Within RPBE, ordered Na0.5Li0.5Ba3N [P-6m2] ((0001) in-plane biaxial strain of +2%) is found to have a volume of 43.1 A^3/atom.

ordered Cd0.2Zn0.8S0.2Se0.8 [R3m] (uniaxially strained by -0.75% along [0001]) was studied in GGA-PBE, where its volume equals 24.0 A^3/atom.

AgCo6W3Nb3 [Cm] was studied in GGA-PBEsol, where its volume equals 13.3 A^3/atom.

Within GGA-PBE, Ti2C [Fd-3m] is found to have a volume of 13.4 A^3/atom.

Within GGA-PBEsol, Nb2TaBaO6 [Cm] is found to have a volume of 13.8 A^3/atom.

Within MACE-MPA-0 (machine-learned potential), Al2TaTi [C2/m] (uniaxially strained by +1.5% along [010]) is found to have a volume of 16.4 A^3/atom.

Within GGA-PBEsol, SnSi3 [R3m] (-3% uniaxial strain along [0001]) is found to have a volume of 22.9 A^3/atom.

Within SevenNet-l3i5 (machine-learned potential), Ti2Ga2SnGe [P4mm] (+1% uniaxial strain along [110]) is found to have a volume of 18.1 A^3/atom.

rock-salt HfC [Fm-3m] was studied in RPBE, where its volume equals 12.8 A^3/atom.

Within r²SCAN, ordered Hf0.5Zr0.5MoN2 [Pmm2] ((001) in-plane biaxial strain of +1%) is found to have a volume of 11.0 A^3/atom.

Within GGA-PBE, L21 Rh2MnGe is found to have a volume of 14.0 A^3/atom.

As measured, unstrained VO2 (P42/mnm) has a volume of 9.77 Å³/atom (diffraction). rutile VO2 ((001) in-plane biaxial strain of +1%) was studied in MACE-MPA-0 (machine-learned potential), where its volume equals 10.4 A^3/atom.

Experiment gives LiAlO2 (P41212) a volume of 10.52 Å³/atom (diffraction). LiAlO2 [P63/mmc] was studied in PET-OMAD-S (machine-learned potential), where its volume equals 9.8 A^3/atom.

When unstrained C (P63/mmc) is measured, the volume is 8.82 Å³/atom (diffraction). graphite (C) [P6_3/mmc] ((0001) in-plane biaxial strain of +3%) was studied in rVV10, where its volume equals 9.5 A^3/atom.

ReMo2TiTe8 [P-6m2] was studied in rev-vdW-DF2, where its volume equals 25.9 A^3/atom.

Measurements on AuBr (I41/amd) at ambient pressure find a volume of 27.85 Å³/atom (diffraction). AuBr [I4_1/amd] (at 6 gigapascals) was studied in GGA-PBE, where its volume equals 24.5 A^3/atom.